Simulation summary

r²SCAN predicts that Au2S (space group Pn-3m) has a bulk elastic modulus of 78 GPa. When Au2S (Pn-3m) is measured, the bulk modulus is 16.4 GPa (cubic cuprite-type, powder, 300 K, diamond-anvil cell synchrotron XRD). r²SCAN predicts that rhombohedral EuHfN2 (europium hafnium nitride) (space group R-3m, #166) has a bulk elastic modulus of 182 GPa. r²SCAN+U predicts that rhombohedral NiSnO3 (nickel tin oxide) (space group R-3, #148) has a bulk elastic modulus of 183 GPa. r²SCAN+D4 gives monoclinic TaNbS4 (tantalum niobium sulfide) (space group Pm, #6) a bulk elastic modulus of 48 GPa.